First-principles data

Fe2CoPd2Ni (Amm2), under uniaxial strain of +1.5% in the [010] direction by PBE => lattice parameter along the a axis 3.742 Å, lattice constant b 3.753 Å, lattice parameter c 11.02 Å, density 9.486 g/cc, mean distance to the closest neighbouring atom 2.575 Å, min. Fe–1NN distance 2.553 Å
PbSnO2 (Cmc21), at 4.5 GPa by rVV10 => lattice parameter along the a axis 4.789 Å, lattice constant b 5.048 Å, lattice parameter c 11.32 Å, density 8.686 g/cc, mean distance to the closest neighbouring atom 2.187 Å, min. O–1NN distance 2.114 Å
MoWO6 (P4mm), -1.2% biaxial strain in the (110) plane by PBEsol => lattice parameter along the a axis 5.278 Å, lattice parameter c 3.916 Å, density 5.721 g/cc, min. Mo–1NN distance 1.717 Å, ε_zz (z normal to the (110) plane) 0.216 %
MgCr7O12 (Im-3) by PBE+U => lattice parameter along the a axis 7.443 Å
Ca2NiB6O12 (R-3) by PBE+U => lattice parameter along the a axis 6.837 Å, lattice parameter c 16.27 Å
Ag2H2PCl (Pm), -0.5% biaxial strain in the (100) plane by PBE+D3(BJ) => lattice parameter along the a axis 3.769 Å, lattice constant b 4.564 Å, lattice parameter c 6.183 Å, density 4.535 g/cc, mean distance to the closest neighbouring atom 1.679 Å, min. Cl–1NN distance 1.409 Å
HfZrNbN3 (I4mm), (001) biaxial strain, ε = +2% by PBEsol => lattice parameter along the a axis 3.225 Å, lattice parameter c 13.39 Å, density 9.652 g/cc, mean distance to the closest neighbouring atom 2.204 Å, min. Zr–1NN distance 2.182 Å, longest Zr–neighbour distance in the first coordination sphere 2.312 Å
Ge3Si5 (Pmm2), (001) biaxial strain, ε = +2% by PBEsol => lattice parameter along the a axis 3.989 Å, lattice constant b 3.993 Å, lattice parameter c 10.84 Å, density 3.445 g/cc, mean distance to the closest neighbouring atom 2.402 Å, min. Si–1NN distance 2.386 Å
Ni3Fe (Fm-3m) by PBE => lattice parameter along the a axis 5.645 Å, density 8.565 g/cc, mean distance to the closest neighbouring atom 2.444 Å
Ge3Si3N8 (C2), (010) biaxial strain, ε = -1% by PBEsol => lattice parameter along the a axis 9.276 Å, lattice constant b 6.716 Å, lattice parameter c 6.513 Å, density 4.750 g/cc, mean distance to the closest neighbouring atom 1.759 Å, min. N–1NN distance 1.727 Å
Au3Cu3Sn5Bi (P3m1), (0001) biaxial strain, ε = +0.8% by r²SCAN => lattice parameter along the a axis 4.331 Å, lattice parameter c 15.87 Å, density 10.20 g/cc, mean distance to the closest neighbouring atom 2.697 Å, min. Bi–1NN distance 2.810 Å, longest Bi–neighbour distance in the first coordination sphere 2.810 Å
Pb2ZrTiO6 (Amm2), (001) biaxial strain, ε = +0.75% by PBEsol => lattice parameter along the a axis 4.051 Å, lattice constant b 8.068 Å, lattice parameter c 8.281 Å, density 7.970 g/cc, mean distance to the closest neighbouring atom 2.044 Å, min. Pb–1NN distance 2.442 Å
alpha-Ga2O3, (0001) biaxial strain, ε = -1% by PBEsol => lattice parameter along the a axis 4.956 Å, lattice parameter c 13.56 Å, density 6.474 g/cc, mean distance to the closest neighbouring atom 1.922 Å, min. O–1NN distance 1.922 Å, longest O–neighbour distance in the first coordination sphere 2.072 Å; vs expt.: unstrained Ga2O3 (alpha, R-3c): density = 6.44 g/cm³; unstrained Ga2O3 (α (corundum type), R-3c): a = 4.979, c = 13.429 Å (297 K, X-ray diffraction)
HfTi3AlN3 (P-3m1), under uniaxial strain of +0.5% in the [0001] direction by LDA => lattice parameter along the a axis 2.992 Å, lattice parameter c 23.61 Å, density 7.096 g/cc, mean distance to the closest neighbouring atom 2.182 Å, min. N–1NN distance 2.051 Å, longest N–neighbour distance in the first coordination sphere 2.174 Å
HfNiSi2 (Pmma) by PBE => lattice parameter along the a axis 7.158 Å, lattice constant b 3.565 Å, lattice parameter c 4.779 Å, density 7.989 g/cc, mean distance to the closest neighbouring atom 2.451 Å, min. Si–1NN distance 2.311 Å
trigonal BaSi2 (P-3m1) by PBE => lattice parameter along the a axis 4.072 Å, lattice parameter c 5.352 Å, density 4.181 g/cc, mean distance to the closest neighbouring atom 2.736 Å; vs expt.: a = 4.047, c = 5.33 Å (experimental value quoted from Evers), density = 4.26 g/cm³ (high-pressure form, EuGe2 type)